First-principles data

compound; symmetry; case; method; remark; result; measured
MgCdW2O8; P2; +3.6% strain along [001], no Poisson relaxation; MS2; -; theoretical energy gap 3.23 eV; -
NiCuAl6; P-6m2; 6 GPa; LDA; -; electronic DOS in a window of about ±0.2 eV centered on the Fermi energy 0.475 states/eV per atom; -
TiVCo2Si2; Pmc2_1; uniaxial [001] strain of -1.2%; PBE; -; "length of lattice vector a 3.648 Å; lattice constant b 6.885 Å; cell parameter along the c axis 5.951 Å; density 6.063 g/cm3; average distance from each atom to its closest neighbor 2.357 Å; minimum first-shell coordination distance d_min of Co 2.243 Å"; -
Ni6In2BiSb; Pmm2; (100) plane strained biaxially by +1%, remaining dimensions unchanged; r2SCAN; -; theoretical energy gap 0.00 eV; -
InP; Immm; -; PET-MAD-S 1.6 (machine-learned potential); -; average volume per atom 20.7 Å3/atom; InP (F-43m): volume 25.27 Å³/atom (diffraction)
In2AlSbAs2; P3m1; -; MACE-MPA-0 (machine-learned potential); -; E_form -0.21 eV/atom; -
InBPSb; Pmm2; -; PBEsol; -; "electronic DOS in a window of about ±0.2 eV centered on the Fermi energy 0.446 states/eV per atom; Fermi velocity averaged over the Fermi surface 6.699 10⁵ m/s"; -
InB2N3; P3m1; -3.6% strain along [0001], no Poisson relaxation; PBEsol; -; theoretical energy gap 0.32 eV; -
molybdenum phosphide; P6_3/mmc; input structure in space group P63mc; TPSS; doubtful: it includes the strain energy of another functional's geometry; energy relative to the P63/mmc phase 30.25 meV atom⁻¹; -
HfReS2Se2; P-6m2; biaxial ε_∥ = +2.4%, (0001) plane; PBE+D3(BJ); -; average volume per atom 21.4 Å3/atom; -
CrMoO6; P4mm; at the lattice parameters of WMoO6; PBE; "doubtful; without LO-TO splitting"; ω_max(Γ) 990 cm^-1; -
MgZnS2; Cm; +1.2% biaxial strain in the (001) plane; HSE06@PBE; -; theoretical energy gap 3.79 eV; -